PBEsol run on zinc-blende ZnSe, biaxially strained by +1% in the (111) plane finished: polycrystalline transverse sound velocity = 2.326 km/s, θ_D^el = 273.5 K; vs measured: unstrained ZnSe (F-43m): transverse speed of sound 2.46 km/s, Debye temperature 278.5 K (from elastic constants, ultrasonic elastic constants at low temperature)
PET-OMAD-S (machine-learned potential) run on Ti2CN (space group P4/mmm) finished: polycrystalline transverse sound velocity = 5.784 km/s, θ_D^el = 898.2 K
PBEsol run on ScInAlN3 (space group P3m1), +2% [0001] uniaxial strain finished: polycrystalline transverse sound velocity = 4.536 km/s, θ_D^el = 678.1 K
PET-OMAD-S (machine-learned potential) run on Na4Br3Cl (space group Pm-3m) finished: polycrystalline transverse sound velocity = 2.061 km/s, θ_D^el = 232.5 K
PBEsol run on Ba3SrTe4 (space group Pm-3m) finished: polycrystalline transverse sound velocity = 1.893 km/s, θ_D^el = 182.4 K
PBEsol run on Sn3WO8 (space group Immm) finished: polycrystalline transverse sound velocity = 3.279 km/s, θ_D^el = 471.4 K
PBEsol run on GaBAs2 (space group P-4m2), biaxially strained by +2.4% in the (001) plane finished: polycrystalline transverse sound velocity = 3.498 km/s, θ_D^el = 435.6 K
PBEsol run on Ta2AlB6 (space group R-3m) finished: polycrystalline transverse sound velocity = 4.289 km/s, θ_D^el = 684.2 K